Q: What does PBEsol give for covellite copper monosulfide?
A: The ρ is 4.822 g cm⁻³, the mean nearest-neighbour distance is 2.181 angstrom, the unit cell dimension a is 3.751 angstrom, the c is 16.21 angstrom and the average distance from the S site to its first coordination shell is 2.228 angstrom.
As measured, it has a density of 4.6 g/cm³ (288 to 298 K) and a = 3.782, c = 16.29 Å (55 K, diffraction).

Q: What does optB88-vdW give for a 2D form of ferrous sulfide (FeS) (+0.75% uniaxial strain in its plane, at right angles to a shortest lattice vector)?
A: The density of states within about 0.2 eV of the Fermi energy is 0.535 states/eV per atom, the elastic strain energy is 0.098 meV per atom and the 2D uniaxial stress σ (positive in tension) is 0.356 N/m.

Q: What does r2SCAN give for La3Co5ZrO14 [#1]?
A: The total magnetic moment per atom is 0.17 μB/atom.

Task: estimate the PET-OMat-S (machine-learned potential) result for Pd3Ni3GeSi2 [#174] (remark: without LO-TO splitting).
Answer: highest-frequency Γ mode without LO–TO splitting 376 cm-1

Task: estimate the LDA result for Cs2NaScCl6 [P4/mmm] (at 8 GPa).
Answer: mean atomic volume 22.4 Å^3/atom

Q: What does PBEsol give for MnCoNi2 [#216]?
A: The mean atomic volume is 10.9 Å^3/atom.

Task: estimate the LDA result for Cs2AuAsCl6 [#123] (on the lattice of Cs2AuSbCl6) (remark: doubtful: the k-mesh, or the interpolation on it, may be too coarse).
Answer: density of states at the Fermi energy 0.145 states/eV per atom

Task: estimate the PBE result for MnFe7B4 [#35].
Answer: density of states within about 0.4 eV of the Fermi energy 0.894 states/eV per atom, spin polarization near the Fermi level 0.93 % and largest atomic spin magnetic moment 1.802 μB